Computed values

Within DFT (PBE), GeO8Si2Sn (#143) (+0.8% biaxial strain in the (0001) plane) is found to have a volume of 18.6 Å³ per atom.
Co3Ni2Pd5 (#156) (at 5 GPa) was studied in DFT (PBE), where its volume equals 13.0 Å³ per atom.
Within Stillinger-Weber (force field), SSeZn2 (#156) is found to have a volume of 21.4 Å³ per atom.
PPbSr (#187) was studied in DFT (PBEsol), where its volume equals 28.6 Å³ per atom.
scheelite-type LuO4V (#88) was studied in PET-MAD-S 1.6 (machine-learned potential), where its volume equals 11.3 Å³ per atom. Experimentally, LuO4V (I41/amd) has a volume of 12.80 Å³/atom (298 K, diffraction).
Within DFT (PBEsol), Cd2MgTe3 (#156) (-1% biaxial strain in the (0001) plane) is found to have a volume of 33.5 Å³ per atom.
Within PET-OMat-S (machine-learned potential), HfO4Si (#141) is found to have a volume of 11.0 Å³ per atom. Measurements on it find a volume of 10.73 Å³/atom (diffraction).
Within DFT (PBE), Al4Mg (#139) is found to have a volume of 17.6 Å³ per atom.